Computed values

HfNiH3 (space group Pnma) | r²SCAN | bulk modulus 162 GPa
LiNd3CuHf(SO4)4(TeO3)4 (space group P1) | HSE06 (remark: 4f moments left out; the magnetic order is undecided) | largest atomic moment 0.77 μB | magnetisation 0.02 T
Na2AgAuO2 (space group Fmmm) | HSEsol | calculated least direct gap 2.47 eV | density 6.34 g/cm³ | energy above competing phases 35 meV/atom
PaV2Si2C (space group P4/mmm), (101) surface | r²SCAN | surface energy 2.2 J/m²
PdPt3Sn4S4 (space group P-1) | r²SCAN+rVV10 | bulk modulus 125 GPa
Ni2Mn5O12 (space group P2/m) | r²SCAN+U | density 4.74 g/cm³ | energy above competing phases 71 meV/atom
Ba12Ga3AlTe2O24 (space group Cmmm) | r²SCAN+rVV10 | density 6.46 g/cm³ | energy above competing phases 32 meV/atom | cohesive energy 5.36 eV/atom
CaThGeTe (space group P4/mmm), face: (0 0 1) | r²SCAN+rVV10 | share of the equilibrium shape on {001} 36 %
BaTh10MgP12 (space group P6_3/mmc) | r²SCAN | volume 26 Å³ per atom
AgGaP2S6 (space group P2_1), (010) slab | r²SCAN+rVV10 | surface energy 0.1 J/m²
BeO (space group P42/mnm), interstitial Na | the study of a defect (r²SCAN, against HSE06's band edges, with one trapped carrier's self-interaction removed) | defect's formation energy in mid-gap, under the growth that favours it 3.77 eV | mid-gap cost of interstitial Na from its element 3.77 eV
Mo2SeS3 (space group P6_3/mmc) | HSE06 | calculated band gap 1.4 eV [expt.: Mo2SeS3 (alloy, P63/mmc): optical gap 1.79 eV (1 layer, photoluminescence)]
La31IrO48 (space group R-3), (02-21) slab | r²SCAN (remark: may be polar) | surface energy 0.9 J/m²
Sc2Nb3Si4 (space group P41212) | r²SCAN | formation energy -0.9 eV per atom
keithconnite (Pd20Te7), (11-20) slab | r²SCAN | work function 4.6 eV
NaScSi2O6 pyroxene | r²SCAN | volume 11 Å³ per atom [expt.: volume 11.38 Å³/atom (diffraction)]